Calculated properties

Crystal, Symmetry, Case, experimental value, Functional, Remark, Result
MgLaGa, P-62m, lattice parameters set to MgGdGa values, -, PBEsol, -, avg. NN distance r_NN 2.903 angstrom; average of the 15 shortest interatomic distances from the La site 3.391 angstrom
ZnTe, F-43m, -, "band gap = 2.28 eV (zincblende, 300 K)", GW (G₀W₀@LDA), -, calculated band gap 2.06 eV
hexagonal YAlO3, P63/mmc, -, volume = 12.34 Å³/atom (diffraction), LDA, -, V/N 11.4 Å³ per atom
nickeline (nickel monoarsenide), P6_3/mmc, -2% (0001) biaxial strain, -, MACE-MPA-0 (machine-learned potential), -, strain-induced change in total energy 11.08 meV atom⁻¹; direction-averaged in-plane stress σ_ip (positive for tension) -5.842 GPa
Tc2Al, I4/mmm, uniaxially strained by -1.5% along [001], -, PBEsol, without LO-TO splitting, highest phonon wavenumber at q = 0 (without LO–TO splitting) 352 cm-1
TiWO5, Amm2, +2.4% (010) biaxial strain, -, PET-OMAD-S (machine-learned potential), -, V/N 13.3 Å³ per atom
Al8Te4Se3S, P3m1, -3.6% (0001) biaxial strain, -, PBE+D3(BJ), -, V/N 25.5 Å³ per atom
ScGaN2, P3m1, -, -, PBE, -, hole eff. mass (directional harmonic avg.) 2.529 m₀